DFT results

1. orthorhombic Cu5Ga in No. 65: HSEsol calculated E_gap 0.00 eV
2. rhombohedral KRhS2 in No. 166: AM05 calculated E_gap 0.96 eV
3. rhombohedral Ba3Lu4O9 in No. 146, (10-10) plane strained biaxially by -2.4%: r2SCAN+SOC calculated E_gap 3.82 eV [expt.: unstrained Ba3Lu4O9 (R3): band gap 5.64 eV (powder, diffuse reflectance)]
4. rhombohedral GaAl2BAs4 in No. 160: optB86b-vdW calculated E_gap 0.28 eV
5. α-Ga2O3: r2SCAN+SOC calculated E_gap 3.55 eV [expt.: band gap 5.1 eV (α, corundum)]
6. RbInO2 in R-3m, +3% uniaxial strain along [0001]: Hartree-Fock calculated E_gap 11.63 eV
7. orthorhombic Co2RhNi3Mg6 in No. 71, (001) plane strained biaxially by +1%: HSE06 calculated E_gap 0.00 eV
8. orthorhombic ordered Si0.5Ge0.5 in No. 44, external pressure of 1 GPa: GFN1-xTB (tight binding) calculated E_gap 0.00 eV [expt.: Si0.5Ge0.5 (alloy, amorphous): optical gap 1.43 eV (film, hydrogenated a-Si,Ge:H, about 50 at.% Ge, magnetron sputtered, Tauc plot)]
9. cubic Rb3RhH6 in No. 225, -1.6% [110] uniaxial strain: WC calculated E_gap 3.00 eV
10. LaScInN3 in Imm2, on the lattice of YScInN3: r²SCAN calculated E_gap 1.08 eV
11. rhombohedral Mg2Cd3S3Te2 in No. 160, +0.8% [11-20] uniaxial strain: r2SCAN+D4 calculated E_gap 0.62 eV
12. tetragonal KHg2GaTe4 in No. 121: PBEsol calculated E_gap 0.00 eV
13. orthorhombic ordered In0.8Al0.2N in No. 44, +2.4% [010] uniaxial strain: WC calculated E_gap 0.00 eV
14. orthorhombic SnS in No. 62, external pressure of 4.5 GPa: PBE0-1/3 calculated E_gap 1.79 eV [expt.: SnS (alpha-SnS, orthorhombic Pnma) at ambient pressure: band gap 1.05 eV]
15. RhClIBr in C2: HSE06+D3 calculated E_gap 2.37 eV
16. orthorhombic ordered Mg0.75Cd0.25O in No. 65: PBEsol+D3 calculated E_gap 2.24 eV
17. beta-cristobalite SiO2 in I-42d, +4.5% biaxial strain in the (110) plane, other dimensions held: HSE06 calculated E_gap 7.12 eV [expt.: unstrained SiO2 (phase not stated): band gap 9.0 eV (300 K)]
18. ScHf4Ti in Amm2, -2.4% biaxial strain in the (100) plane: HSE06 calculated E_gap 0.00 eV
19. Na2PbSnCl6 in R3, -3% uniaxial strain along [0001]: AM05 calculated E_gap 3.14 eV
20. TiNiSi in P4/nmm: HISS+SOC calculated E_gap 0.00 eV
21. tetragonal TiVC in No. 129, fixed TiVN cell: SCAN calculated E_gap 0.00 eV
22. rhombohedral Y6WO12 in No. 148, +1.2% [0001] uniaxial strain: HSE06 calculated E_gap 4.71 eV
23. rhombohedral YNiGa2 in No. 166: HSE12 calculated E_gap 0.00 eV
24. orthorhombic B4PAsSb2 in No. 25: r²SCAN calculated E_gap 0.36 eV